When Ba10Au3I17 (P21/m) (compare: mixture) is calculated with PBEsol, the V_0 (PBEsol) is 38.88 Å^3/atom and the formation energy calculated with the PBEsol functional is -1.614 eV per atom. Experiment gives SnNi4Sc (F-43m) a volume of 13.67 Å³/atom (diffraction). When SnNi4Sc (F-43m) (compare: elements) is calculated with PBEsol, the V_0 (PBEsol) is 13.15 Å^3/atom and the formation energy calculated with the PBEsol functional is -0.446 eV per atom. We ran PBEsol on NaHgVO4 (Imma) (compare: mixture) and found that its V_0 (PBEsol) is 13.44 Å^3/atom and its formation energy calculated with the PBEsol functional is -1.720 eV per atom. When Fe2TiSi (Fm-3m) (compare: elements) is calculated with PBEsol, the V_0 (PBEsol) is 11.13 Å^3/atom and the formation energy calculated with the PBEsol functional is -0.776 eV per atom.